First-principles data

compound & space group & experiment & method & remark & heat of formation [eV per atom] \\
\hline
monoclinic Sc₂InAlGa₂N₆ & Pm & - & r²SCAN & - & -0.9 \\
NbMo$_4$Pt$_2$Al & P$\bar{4}$m2 & - & r²SCAN+SOC & - & -0.2 \\
Pb4As2ClBr & P2/m & - & SevenNet-l3i5 (machine-learned potential) & - & -0.5 \\
PtAu$_3$ & P4/mmm & - & SCAN+rVV10 & doubtful: it includes the strain energy of another functional's geometry & 0.1 \\
BaScB2O6 & R-3 & - & r²SCAN & - & -2.9 \\
Zn2HgO3 & R-3m & - & mBEEF & doubtful: it includes the strain energy of another functional's geometry & -1.1 \\
ZrTiAs2 & P63mc & - & optB88-vdW & doubtful: it includes the strain energy of another functional's geometry & -1.1 \\
SrMgAuGa & R3m & - & rVV10 & - & -0.4 \\
LaNiGe & P-6m2 & - & HSE06 & - & -0.8 \\
MgLaNO & Pmc2$_1$ & - & PBEsol & - & -2.0 \\
NiIn$_2$ & P4/mmm & - & r²SCAN & - & -0.1 \\
K2MgGeTe4 & I-42m & - & TM & - & -0.8 \\
Ba$_2$CaS$_3$ & Immm & - & SOGGA11 & - & -1.9 \\
Sc$_6$SnSiO$_2$ & Fm$\bar{3}$m & - & rMS-RPBEl & - & -1.4 \\
NaIrSe$_2$ & R3m & - & PBEsol & - & -0.6 \\
MoGe & P2$_1$3 & - & LDA & - & -0.2 \\
Ti$_4$N$_2$AsSb & P$\bar{6}$m2 & - & SevenNet-l3i5 (machine-learned potential) & doubtful: it relaxed to a cell whose proportions differ from the given one's by over 8% & -1.2 \\
Zn$_3$S$_2$Se & P6$_3$mc & - & r²SCAN & - & -0.9 \\
TaRuC & P-62m & - & PET-OMAD-S (machine-learned potential) & - & 0.0 \\
BaSbO$_3$ & R3 & - & MACE-MPA-0 (machine-learned potential) & - & -2.1 \\
AgTlTe & Cmcm & AgTlTe (Pnma): formation enthalpy = -64 kJ/mol, or -0.22 eV per atom (at 298 K, by electromotive force measurements) & r²SCAN & - & -0.3 \\
HfSeH2 & R3m & - & HSE06 & - & -0.9 \\
SrHgF$_4$ & P4/mmm & - & HSE06 & - & -2.8 \\
Nb$_6$IrPd & I4/mmm & - & HSE06 & - & -0.3 \\
BaInAs & P3m1 & - & RPA@r²SCAN & - & -0.8 \\
In$_2$Ga$_3$P$_4$Sb & Cm & - & r²SCAN & - & -0.4 \\
Mg$_4$Au$_4$Al$_3$Ga & P$\bar{4}$3m & - & MACE-MPA-0 (machine-learned potential) & - & -0.4 \\
Cs2RbNa3As2 & R-3m & - & OFR2 & - & -0.4 \\
Ba$_2$PtH$_4$ & I4/mmm & - & HSE06 & - & -0.7 \\
LaIrGeN & P4/nmm & - & LDA & - & -1.0 \\
tetragonal Ba₂AgCuTe₂F₂ & P4̄m2 & - & r²SCAN & - & -2.1 \\
Ga$_3$AlP$_2$Sb$_2$ & Amm2 & - & PET-OMat-S (machine-learned potential) & - & -0.2 \\